Simulation summary

Task: estimate the DFT-PBEsol result for rhombohedral InGaO<sub>3</sub> (space group R32).
Answer: mean atomic volume 11 Å^3/atom
As measured, InGaO3 (P63/mmc) has a volume of 11.42 Å³/atom (diffraction).

Q: What does DFT-PBE give for a (110)-oriented bcc indium metal surface (t<sub>film</sub> = 10.8 Å)?
A: The workfunction is 3.7 eV.
When In (I4/mmm) is measured, the work function is 4.09 eV (polycrystal, photoelectric effect).

Task: estimate the HSE06@PBE result for a (100)-oriented body-centered tetragonal zinc monoxide surface (t<sub>film</sub> = 5.5 Å).
Answer: valence band maximum below the vacuum level 6.9 eV
Experimentally, ZnO (P63mc) has an ionisation energy of 7.7 eV (hole-blocking layer, quoted as HOMO level).

Q: What does DFT (LDA) give for GeP (space group C2/m)?
A: The calculated minimum direct band gap is 0.326 eV.
As measured, it has a band gap of 0.9 eV.

Q: What does AM05 give for a neutral vacant Pb site (Va<sub>Pb</sub>) (site 2 of 2) in rhombohedral CsTlPb<sub>2</sub>F<sub>6</sub> (space group R3) (simulation box of 30 atoms)?
A: The calculated maximum gap around the Fermi energy is 2.648 eV and the calculated electronic gap between occupied and empty levels is 0.629 eV.

Q: What does DFT (r2SCAN) give for a (010)-oriented orthorhombic Zr<sub>2</sub>Ti<sub>2</sub>CrN<sub>5</sub> surface (space group Immm) (t<sub>film</sub> = 6.5 Å) (remark: doubtful: it includes the strain energy of another functional's geometry)?
A: The surface energy is 1.4 J/m^2.

Task: estimate the DFT-PBEsol result for a 2D slab of rhombohedral GaAlO<sub>3</sub> (space group R3m) (3-layer slab).
Answer: calculated E<sub>gap</sub> 0.0 eV
In the lab, GaAlO3 (alloy, R-3c) shows a band gap of 6.45 eV (film, XPS energy-loss onset).

Q: What does DFT-PBEsol give for the (110) surface of SnSi2 (space group I4/mmm) (9.4 Å film)?
A: The surface energy is 0.7 J/m^2.

Task: estimate the DFT-PBE result for the (10-10) surface of α-NiS (space group P63/mmc) (11.9 Å film).
Answer: workfunction 5.4 eV

Q: What does PET-OMat-S (machine-learned potential) give for orthorhombic SnPtSe<sub>4</sub> (space group Imma)?
A: The G<sub>VRH</sub> is 24.23 GPa, the Hill-averaged Young's modulus is 59.03 GPa, the VRH Poisson's ratio is 0.218, the v<sub>L</sub> (polycrystal) is 3.193 km/s, the isotropic aggregate V<sub>S</sub> is 1.918 km/s and the Θ<sub>D</sub> (elastic) is 212.0 K.

Q: What does r²SCAN+SOC give for the (001) facet of palladium (Pd) (t<sub>film</sub> = 9.8 Å)?
A: The workfunction is 5.1 eV.
Experiment gives Pd (Fm-3m) a work function of 5.22 eV (polycrystal, photoelectric effect).

Task: estimate the DFT (r2SCAN) result for a neutral B interstitial (B<sub>i</sub>) in trigonal TiMoN<sub>2</sub> (space group P-3m1) (simulation box of 36 atoms).
Answer: max. displacement of host atoms 0.121 Å